Compound  Symmetry  Method  Remark  Result  lab value
Ta2W3Pb  Cmmm  PET-OMAD-S (machine-learned potential)  without LO-TO splitting  highest Γ-point phonon frequency 198 1/cm  -
SnPTe3  P-1  PBEsol  -  DOS near E_F (about ±0.4 eV) 0.345 states/eV per atom; energy relative to the P21/m ordering 21.93 meV per atom  -
USnS  P4/nmm  HSE06  doubtful: the cells may be in different spin or electronic states, so their differences needn't come from the stated change  E_form -1.31 eV per atom  -
C2H18CdN2O12S2  P-1  rVV10  -  mean atomic volume 9.1 Å3/atom  volume 9.09 Å³/atom (293 K, diffraction)